Simulation summary

We ran DFT-r2SCAN on TaNb₂Al (P4/mmm, no. 123) (remark: doubtful) and found that its avg. Fermi velocity vF is 3.231 10⁵ m/s. We ran DFT-PBEsol on CdB₂GeO₆ (R-3, no. 148) and found that its elastic stiffness c33 is 174.4 GPa, its elastic stiffness c44 is 48.63 GPa, its Poisson's ratio (Voigt–Reuss–Hill average) is 0.305, its longitudinal acoustic velocity (polycrystalline average) is 7.018 km/s, its transverse wave speed cT in a polycrystalline solid is 3.718 km/s and its θD^el is 579.5 K. When Cu₅In (C2/m, no. 12) is calculated with mTASK, the mean density of states in a window of roughly ±0.2 eV centred on EF is 0.272 states/eV per atom. When RbTlS (R3m, no. 160) is calculated with PET-OMAD-S (machine-learned potential), the formation energy is -0.70 eV/atom. When TiOs2Pb (Fm-3m) is calculated with DFT-PBEsol, the formation energy is 0.21 eV/atom. We ran DFT-r2SCAN on aluminum niobate (AlNbO₄) (I4₁md, no. 109) (+2.25% shear, axes [001] and [100]) (remark: without LO-TO splitting) and found that its highest Γ-point phonon frequency is 867 cm^-1. When full-Heusler NbFe₂Al ((110) in-plane biaxial strain of +1%) is calculated with DFT-r2SCAN, the calculated direct band gap is 0.471 eV. When MgHf₃N₄ (Pm-3m, no. 221) is calculated with OFR2, the formation energy is -1.89 eV/atom. When CdZn₂Se₂Te (P3m1, no. 156) is calculated with DFT-PBEsol, the formation energy is -0.48 eV/atom. When MoGaO3 (P21/m) is calculated with CHGNet 0.3.0 (machine-learned potential) (remark: not the ground state), the volume per atom is 13.5 Å^3/atom. When laitakarite (Bi₄Se₂S) is calculated with rVV10, the volume per atom is 31.0 Å^3/atom. When La₂Sc₂Sn₂N (I4/mmm, no. 139) is calculated with DFT-PBEsol (remark: without LO-TO splitting), the highest Γ-point phonon frequency is 362 cm^-1. When Sn₂PbSi₅ (P-42m, no. 111) is calculated with DFT-PBEsol, the mean density of states in a window of roughly ±0.2 eV centred on EF is 0.024 states/eV per atom. When Rb4BeP2 (R-3m) is calculated with DSH, the calculated direct band gap is 2.437 eV. When chalcopyrite AgAlS2 (I-42d) (+2.4% biaxial strain in the (110) plane) is calculated with PET-OMat-S (machine-learned potential), the strain energy is 7.713 meV atom⁻¹ and the average in-plane stress (tensile positive) is 2.387 GPa. We ran DFT-r2SCAN on KSrCO3F (P-6m2) (-2% biaxial strain in the (0001) plane) and found that its unit-cell parameter a is 5.147 Å, its lattice constant c is 4.750 Å, its density ρ is 3.135 g/cc, its average nearest-neighbor distance ⟨dNN⟩ is 1.833 Å, its distance from potassium to the closest atom in its first coordination shell is 2.909 Å and its distance from K to its farthest first-shell neighbor is 2.972 Å. As measured, unstrained KSrCO3F (P-6m2) has a = 5.26, c = 4.696 Å (293 K, diffraction).